Calculations on Sn substituting for As (site 1 of 2) in In7N2P3As2 (Cm) (25% Sn) with B3LYP (remark: doubtful) yield a net spin moment of the cell of 0.498 μB and a largest spin moment on one atom of 0.066 μB. With SOGGA, we obtain for the (100) surface of HfGeTe (P4/nmm) (9.6 Å film) a work function of 4.33 eV. With HSE06, we obtain for Si substituting for O (site 1 of 3) in Sr2SnO4 (P42/ncm) (1 in 16) (remark: doubtful: the moment doesn't fit the electron count, so bands are partly filled on this k-mesh) a calculated widest gap near the Fermi level of 0.289 eV, a calculated gap between filled and empty levels of 0.000 eV, a net spin moment of the cell of 1.5 μB and a largest spin moment on one atom of 0.115 μB. In experiments on undoped Sr2SnO4 (Cmce), the optical gap is 4.6 eV (roughly, at an unstated temperature, by optical absorption). With SG4, we obtain for a Ga_Al center in Sc₄InAlN₆ (P2/m, No. 10) (1 out of 4) (remark: doubtful: it includes the strain energy of another functional's geometry) a substitution energy of 1.92 eV. With r²SCAN, we obtain for Sr₃NiAg (P-1, No. 2) a lattice constant a of 4.154 Å, a lattice constant b of 9.408 Å and a lattice constant c of 9.512 Å. Calculations on a neutral Vac_Ag center in K₃Ag₃Sb₂ (R-3m, No. 166) (32-atom cell, μ_i = μ_i(pure element)) with PET-OMat-S (machine-learned potential) yield a formation energy of 0.67 eV. With HSE06, we obtain for Fe3Al (Immm) (remark: doubtful: it relaxed to a cell whose proportions differ from the given one's by over 8%) a density of states within about 0.4 eV of the Fermi level of 0.427 states/eV per atom, a spin polarisation near the Fermi level of -41.82 % and a largest spin moment on one atom of 2.951 μB. Experiment gives Fe3Al (D03, Fm-3m) an ordered moment of 2.14 μB (for Fe, the other Fe site, not Fe1). Calculations on Pt₉Ag₅Au (Cm, No. 8) with r²SCAN (remark: doubtful: it includes the strain energy of another functional's geometry) yield an energy of mixing from Pt3Au2 and Pt3Ag2 in the R-3m structure of -5.654 meV/atom. Calculations on a Ge_Al center in SrAl₂S₄ (strontium thioaluminate) (Cccm, No. 66) (1 out of 12) with r²SCAN yield a calculated widest gap near the Fermi level of 1.978 eV and a calculated gap between filled and empty levels of 0.452 eV. With r²SCAN, we obtain for ZnHfO3 (R3c) a formation energy of -2.96 eV/atom. Calculations on Hf₃Cu₄Si₂ (P-62m, No. 189) with HSE06 yield a calculated band gap of 0.00 eV. With HSE06, we obtain for WB4 (P63/mmc) a density of states within about 0.2 eV of the Fermi level of 0.080 states/eV per atom. With vdW-DF3-opt2, we obtain for a Ga_B center in PtB (platinum monoboride) (R-3m, No. 166) (1 out of 14) a density of states within about 0.4 eV of the Fermi level of 0.294 states/eV per atom. Calculations on Zr7SnNb2C4N6 (Cm) (middle pair) with PBEsol (remark: doubtful: the reference from which the result counts may be unsound) yield an interaction energy of the pair (negative for attraction) of -0.129 eV. With PBEsol, we obtain for a (10-10)-oriented surface of Ru₄Pt (P6₃/mmc, No. 194) (4.7-Å-thick slab) a work function of 5.17 eV. Calculations on a neutral Se_Bi center in MnBi₂Se₄ (I4₁/amd, No. 141) (simulation box of 28 atoms) with r²SCAN yield a largest spin moment on one atom of 4.283 μB. Calculations on Ag2Cu2TeO6 (C2/m) with PBEsol (remark: not the ground state) yield a lowest optical phonon at the zone centre (negative if imaginary) of 51.81 cm⁻¹. Calculations on a neutral Vac_O center in Ba₇Bi₃O₂ (I4/mmm, No. 139) (24-atom cell, μ_i = μ_i(pure element)) with MACE-MPA-0 (machine-learned potential) yield a formation energy of 5.90 eV. With r2SCAN-L, we obtain for a Br_Se center (site 3 of 3) in Sc₅TeSe₅ (P-1, No. 2) (1 out of 15) (remark: doubtful: it includes the strain energy of another functional's geometry) a substitution energy of 0.78 eV. Calculations on a Sb_Bi center (site 3 of 3) in BiTeO₄ (P1, No. 1) (1 out of 8) with SG4 (remark: doubtful: the cell isn't fully relaxed) yield a substitution energy of -0.06 eV. With HSEsol, we obtain for CaCo₂Si₂ (I4/mmm, No. 139) a density of states within about 0.2 eV of the Fermi level of 0.238 states/eV per atom. Calculations on Ta4Nb2MoWCo4 (Amm2) with HSE06 yield a formation energy of 0.06 eV/atom. With HSE06, we obtain for Pt4GaSi (P4/mmm) a density of states within about 0.4 eV of the Fermi level of 0.136 states/eV per atom. With r²SCAN, we obtain for a (100) film of LaPtAuAl2 (about 9 Å thick (on the ordered crystal's own axes)) a density of states within about 0.2 eV of the Fermi level of 0.594 states/eV per atom. Calculations on Ag substituting for In in Ca2Zn2In (P4/mbm) (1 in 6) with PBEsol yield a density of states within about 0.4 eV of the Fermi level of 0.600 states/eV per atom. Calculations on a neutral Vac_Ga center in CoGa₂Al₆ (P31m, No. 157) (simulation box of 54 atoms) with r²SCAN yield a density of states within about 0.4 eV of the Fermi level of 0.326 states/eV per atom. Calculations on Si substituting for B (site 1 of 2) in InAl3B2As6 (P1) (1 in 4) with r2SCAN+D3(BJ)-ATM (remark: doubtful) yield a net spin moment of the cell of 0.166 μB and a largest spin moment on one atom of 0.033 μB. Calculations on BaAg2VSe2S2 (C2) with PBEsol yield a mean distance from S to its 3 nearest neighbours of 2.506 Å and a mean distance from Se to its 3 nearest neighbours of 2.562 Å. With PBEsol, we obtain for a Ga_Zn center (site 1 of 2) in ScZr₅Zn₄ (P4/mmm, No. 123) (1 out of 16) (remark: doubtful: it relaxed to a cell whose proportions differ from the given one's by over 8%) a substitution energy of -0.71 eV. With LDA, we obtain for Co substituting for Fe in LaFeSn3 (I4mm) (1 in 5) a density of states within about 0.4 eV of the Fermi level of 0.587 states/eV per atom. Calculations on W₂NbGe₂Si₄ (Fmm2, No. 42) with WC yield a calculated band gap of 0.00 eV. Calculations on ZrTa2NbN4 (P-6m2) with r²SCAN yield a lattice constant a of 3.002 Å, a lattice constant c of 11.19 Å, a density of 11.45 g/cm³, a mean distance to the nearest neighbour of 2.208 Å and a shortest distance between two atoms of 2.178 Å.